DFT results

formula  space group  theory  remark  formation energy from the elements [eV/atom]  expt.
Ca₃SeTe₂  P3̄m1, #164  AM05  -  -1.7  -
Sn₂C₃  Imma, #74  optB88-vdW  doubtful: it includes the strain energy of another functional's geometry  1.1  -
Rb₂LiSbF₆  Fm3̄m, #225  DFT-HSE06  -  -2.7  -
Mn₂CdGa  P4/mmm, #123  DFT-PBEsol  -  0.2  -
Ti2Ta5  I4/mmm  PET-OMAD-S (machine-learned potential)  -  0.0  -
MoIr  R3̄m, #166  DFT-PBEsol  -  -0.1  -
CaB₂GeO₆  R3̄, #148  DFT (LDA)  doubtful: it includes the strain energy of another functional's geometry  -2.7  -
Sc₆TeSe₄  C2/m, #12  DFT-HSE06  -  -1.5  -
Zr₂WCo₃AlGe₂  Pm, #6  DFT-HSE06  doubtful: it includes the strain energy of another functional's geometry  -0.3  -
La₂Zn₅Sn₃  P4̄m2, #115  PET-OMat-S (machine-learned potential)  -  -0.3  -
Sc4Ag2ZnAl  R-3m  DFT (LDA)  doubtful: it includes the strain energy of another functional's geometry  -0.3  -
W2AlPt  Pmmm  DFT-r2SCAN  -  -0.2  -
BaAl₂NbO₆  I4̄2m, #121  DFT-r2SCAN  -  -2.8  -
Ca₂ZnAsSb  Cmc2₁, #36  DFT-PBEsol  -  -0.9  -
Mg₂Y₃Al  P3̄m1, #164  DFT (LDA)  -  -0.2  -
Ba₃Si₄  Immm, #71  DFT-r2SCAN  -  -0.5  Ba3Si4 (P42/mnm): formation enthalpy = -354.9 kJ/mol, or -0.5255 eV/atom (powder, Knudsen effusion vapour pressures)
MoW₂Al₆  C222, #21  PET-MAD-S 1.6 (machine-learned potential)  -  -0.1  -
Co₇Sn  Fm3̄m, #225  DFT-PBEsol  -  0.1  -
Sm2CoGe2  C2/m  DFT-PBE  -  -0.7  -
Ca₃CoNb₂O₉  P3̄m1, #164  DFT-PBEsol  -  -2.6  -
Ta₅Fe₄Co  P4/mmm, #123  PET-OMat-S (machine-learned potential)  -  -0.2  -
InCuFe₂Te₄  I4̄2m, #121  DFT-PBEsol  -  0.0  -
InGa₆Sb₇  R3m, #160  DFT-HSE06  doubtful: it includes the strain energy of another functional's geometry  -0.2  -
Hf₃AlN  Cmcm, #63  PET-OMat-S (machine-learned potential)  -  -1.0  -